Within vdW-DF-C09, Cd substituting for Na (site 2 of 3) in NaAgCl2 (P3m1) (11.1% Cd) (remark: doubtful: the moment doesn't fit the electron count, so bands are partly filled on this k-mesh) is found to have a net μ_spin per cell of 0.778 μ_B and a largest local magnetic moment (spin contribution) of 0.405 μ_B.
Within HSE03, the (11-20) surface of CuPt-ordered InAlP2 (R3m) (6.0 Å film) is found to have a calculated minimum direct band gap of 1.051 eV. In the lab, Al0.5In0.5P (alloy, F-43m) shows a smallest direct gap of 2.69 eV (film, 5 K).
Within GGA-PBEsol, a sheet of CuGaO2 (remark: doubtful) is found to have a WF of 4.66 eV.
Within revPBE+D3(BJ), the (001) surface of rock-salt InN (Fm-3m) (9.3 Å film) is found to have a calculated band-gap energy of 0.00 eV. Measurements on InN (phase not stated) find a band gap of 0.7 eV (298 K, low doping, approximate).
Within optB88-vdW, a sheet of ZrSSe (P3m1) (4 layers) (remark: doubtful) is found to have an EA of 5.32 eV.
Within HSE06@PBE, monoclinic Hf1 Se2(0 0 1) surface (No. 14) (d_slab = 9.9 Å) is found to have a calculated band-gap energy of 1.82 eV. In experiments on bulk Hf1 Se2 (1T), the band gap is 1.1 eV (indirect).
rhombohedral Ga1 Sb1 Se2 Te1 (No. 160) was studied in PBE+D3(BJ), where its length of lattice vector a equals 3.929 Å, its unit-cell edge length c equals 28.07 Å, its D_calc equals 6.335 g/cm^3, its average nearest-neighbour interatomic distance equals 2.758 Å and its avg. interlayer spacing equals 9.355 Å.
Within rev-vdW-DF2, a sheet of NbWS4 (Cm) (1 layer) is found to have a ΔE_f of -1.01 eV atom⁻¹.
orthorhombic Hf2 Mg1 O5(0 0 1) surface (No. 63) (d_slab = 10.5 Å) was studied in PW91 (remark: doubtful: it includes the strain energy of another functional's geometry), where its specific surface energy equals 1.64 J/m^2.
Within GGA-PBEsol, orthorhombic Mg1 N4 Sr4 Zn1(1 0 0) surface (No. 65) (d_slab = 5.4 Å) is found to have an EA of 2.72 eV.
Within GGA-PBEsol, MgCd2ZnSe4 (I-4) is found to have a m_e* of 0.10 m_0.
orthorhombic Nb1 Sc1 Si2 (No. 26) was studied in MACE-MPA-0 (machine-learned potential), where its bulk modulus equals 153 GPa.
Within GGA-PBE, gallium on the silicon site (GaSi) (4-fold site) in orthorhombic Ge1 N8 Si3 Sn2 (No. 44) (sublattice concentration 1/6) is found to have a length of lattice vector a of 5.935 Å, a unit cell dimension b of 5.989 Å, a unit-cell edge length c of 8.387 Å, a doped-site bond distance d_avg, averaged over the 4 nearest neighbours of 2.005 Å and a change in cell volume per atom of 2.187 %.
Within r²SCAN, tungsten on the tantalum site (WTa) in rhombohedral C2 Hf1 Ta1 (No. 166) (W doping level: 14.3%) is found to have a length of lattice vector a of 3.201 Å, a unit-cell edge length c of 15.75 Å, a doped-site bond distance d_avg, averaged over the 6 nearest neighbours of 2.234 Å and a change in cell volume per atom of -0.592 %.
Within MEAM (force field), tetragonal Cu2 Pt1 (No. 139) (remark: doubtful: it relaxed to a cell whose proportions differ from the given one's by over 8%) is found to have a V/N of 13.0 A^3/atom.
orthorhombic Pd4 Pt1 Sr1 (No. 65) was studied in GGA-PBEsol, where its ΔE_f equals -0.38 eV atom⁻¹.
RuB2 (Pmmn) was studied in GGA-PBEsol, where its ΔE_f equals -0.32 eV atom⁻¹.
Within PBE+D3(BJ), rhombohedral Bi1 S1 Sb1 Se2 (No. 160) is found to have a m_e* of 0.26 m_0.
Within GGA-PBE, tetragonal Au1 Li1 O1(1 0 0) surface (No. 139) (d_slab = 13.8 Å) is found to have a WF of 5.87 eV.
Within GGA-PBEsol, the (001) surface of TiO2(B) (C2/m) (6.3 Å film) is found to have an ionization potential of 6.93 eV. Experiment gives TiO2 (P42/mnm) an ionisation energy of 7.57 eV (single crystal, (001) face, UPS work function plus XPS valence-band edge).
Within GGA-PBEsol, a free-standing 2D crystal of trigonal Al1 Ge2 Sb1 Se5 (No. 156) (1 monolayer) (remark: doubtful) is found to have an EA of 3.85 eV.
Tin on the gallium site (SnGa) in rhombohedral Ga1 In3 P3 Sb1 (No. 160) (sublattice concentration 1/4) was studied in MACE-MPA-0 (machine-learned potential), where its substitution energy E_sub equals 0.81 eV.
As substituting for Se in HfSSe (P-6m2) (1 in 8) was studied in PBE+D3(BJ), where its substitution energy E_sub equals 1.96 eV.
Within GGA-PBE, neutral antisite manganese on the cobalt sublattice (MnCo) in rhombohedral Co1 Mn1 Nb2 Sb2 (No. 160) (supercell size: 24 atoms) (remark: doubtful: the moment doesn't fit the electron count, so bands are partly filled on this k-mesh) is found to have a net μ_spin per cell of 1.85 μ_B and a largest local magnetic moment (spin contribution) of 0.653 μ_B.